Computed values

According to LDA, MoTiN2 in P-6m2, No. 187 (+1.6% biaxial strain in the (0001) plane) has a DOS within ~0.2 eV of E_F of 0.394 states/eV per atom, an average electron speed at the Fermi level of 2.052 10⁵ m/s, a strain energy per atom of 12.00 meV per atom and an average in-plane stress (σ_xx + σ_yy)/2 (tensile > 0) of 12.06 GPa.

At the r²SCAN level, NbTaAl2O8 in Pnc2, No. 30 (+0.75% biaxial strain in the (100) plane) shows a largest Al–ligand distance in the first coordination shell of 1.941 Å and an ε_zz (z normal to the (100) plane) of -0.632 %.

At the WC level, InLaN2 in P4/mmm, No. 123 (at 12 GPa) (remark: doubtful) shows an average electron speed at the Fermi level of 3.267 10⁵ m/s.

According to r2SCAN+D3(BJ), ordered Sb2S1.5Se1.5 in Pm, No. 6 (+1% uniaxial strain along [010]) has an electron effective mass of 0.39 m₀.

At the PET-MAD-S 1.6 (machine-learned potential) level, PtGe2 in Pnnm, No. 58 shows a formation energy from the elements of -0.3 eV atom⁻¹.

According to GGA-PBE, Pd2Pt2GeSi3 in Pm, No. 6 has a formation energy from the elements of -0.6 eV atom⁻¹.

At the PBE+D3(BJ) level, ordered IrCl0.5Br2.5 in Amm2, No. 38 shows a calculated lowest direct bandgap of 1.163 eV.

In experiments on PbS0.5Se0.5 (alloy, Fm-3m), the band gap is 0.33 eV (300 K). At the revPBE level, Pb2SSe in P4/mmm shows a calculated lowest direct bandgap of 0.605 eV.

At the GGA-PBEsol level, LiBPbO4 in I-4 (on the lattice of LiBGeO4) shows a static ε_r of 12.

According to GGA-PBE, AlPtCoTi in Pmmm, No. 47 (-0.8% biaxial strain in the (001) plane) has a lattice constant a of 3.342 Å, a cell length b of 3.999 Å, a lattice constant c of 4.192 Å, a calculated density of 9.747 g/cm3, a mean NN distance of 2.606 Å and a minimum first-shell distance around Ti of 2.606 Å.

According to PBE+U, Ag5In3O4 in C2/m, No. 12 has a calculated band-gap energy of 0.0 eV.

Experimentally, Hf0.5Ti0.5O2 (orthorhombic, Pbcn) has an optical gap of 3.42 eV (film, as deposited, indirect allowed transition, XPS Hf:Ti 0.48:0.52, optical absorption). At the LDA level, ordered Hf0.5Ti0.5O2 in P-4m2, No. 115 shows a calculated band-gap energy of 2.4 eV.

At the r²SCAN level, HfZr3S8 in Amm2 shows an atomic volume of 21 Å3/atom.

According to TPSS, Al2BiLaO6 in I-42m, No. 121 has a calculated band-gap energy of 2.6 eV.

According to r2SCAN+rVV10, TiNb2HfSi8 in Cm, No. 8 (remark: doubtful: it includes the strain energy of another functional's geometry) has a formation energy from the elements of -0.5 eV atom⁻¹.

According to r²SCAN, AlCuO2 in P3m1, No. 156 has an average electron speed at the Fermi level of 1.150 10⁵ m/s.

According to SevenNet-l3i5 (machine-learned potential), NiIrGe in P63/mmc, No. 194 has a formation energy from the elements of -0.2 eV atom⁻¹.

According to GGA-PBE, ZrCrN2 in P4/mmm has a stiffness matrix element C12 of 132.9 GPa, a stiffness matrix element C13 of 100.3 GPa, a stiffness matrix element C33 of 498.2 GPa, a stiffness matrix element C44 of 116.5 GPa, a maximum spin magnetic moment on a single atom of 2.775 Bohr magnetons and an orientationally averaged unscreened plasma frequency of 5.908 eV.

At the GGA-PBE level, SnPbPt10Si2 in Pmmm, No. 47 (+5.4% shear strain between [100] and [010]) shows a DOS within ~0.4 eV of E_F of 0.229 states/eV per atom.

According to GGA-PBE, Ni2Pd2GeSi3 in Pm, No. 6 has an atomic volume of 14 Å3/atom.

In the lab, GaAs (F-43m) shows a band gap of 1.43 eV (bulk). According to GW (G₀W₀@PBE), wurtzite GaAs has a calculated lowest direct bandgap of 0.577 eV.

Experiment gives ZrTiSe4 (P2/m) at ambient pressure a volume of 23.13 Å³/atom (diffraction). At the PET-OMAD-S (machine-learned potential) level, ZrTiSe4 in P-4m2 (at 1 GPa) shows an atomic volume of 22 Å3/atom.

When unstrained BaLiF3 (Pm-3m) is measured, the optical gap is 10.08 eV (single crystal, VUV absorption edge). According to GW (G₀W₀@PBE), BaLiF3 in Pm-3m, No. 221 (+1.5% shear strain between [110] and [001]) has a calculated lowest direct bandgap of 9.837 eV.

At the GGA-PBEsol level, Cu2GaScO4 in P-3m1 (on the lattice of Cu2GaAlO4) shows a Voigt–Reuss–Hill shear modulus of 39.62 GPa, a modulus of elasticity (Hill average) of 112.7 GPa, a stiffness matrix element C11 of 317.4 GPa, a stiffness matrix element C12 of 145.2 GPa and a stiffness matrix element C13 of 183.8 GPa.

According to rSCAN, ordered ReSe1.5Te0.5 in P-3m1, No. 164 has a DOS within ~0.4 eV of E_F of 0.722 states/eV per atom.

At the GGA-PBEsol level, cubic perovskite BaMoO3 in Pm-3m (+2% biaxial strain in the (110) plane) shows a lowest optical phonon frequency at Γ (imaginary shown as negative) of 118.2 1/cm.

According to SevenNet-l3i5+D3(BJ) (machine-learned potential), SnZrSSe3 in P3m1, No. 156 (-2.4% biaxial strain in the (0001) plane) has a strain energy per atom of 11.54 meV per atom and an average in-plane stress (σ_xx + σ_yy)/2 (tensile > 0) of -3.224 GPa.

According to MACE-MPA-0 (machine-learned potential), Cu2Ag5In3 in Pm (-1.5% biaxial strain in the (001) plane) has a strain energy per atom of 1.824 meV per atom and an average in-plane stress (σ_xx + σ_yy)/2 (tensile > 0) of -0.997 GPa.

According to LDA, ordered Ta0.5Nb0.5C in R-3m, No. 166 (-1.5% biaxial strain in the (0001) plane) (remark: doubtful) has a strain energy per atom of 10.07 meV per atom.

At the HSE level, a sheet of HfZrSn2Se8 shows an ionization potential of 6.4 eV.

When ZrSiO4 (I41/amd) at ambient pressure is measured, the volume is 10.90 Å³/atom (diffraction). According to PET-OMAD-S+D3(BJ) (machine-learned potential), ZrSiO4 in Cmmm, No. 65 (at 5 GPa) has an atomic volume of 10 Å3/atom.

According to GGA-PBEsol, Li2MnO2F in Cc (+2% biaxial strain in the (001) plane) has a largest O–ligand distance in the first coordination shell of 2.311 Å and an ε_zz (z normal to the (001) plane) of -0.931 %.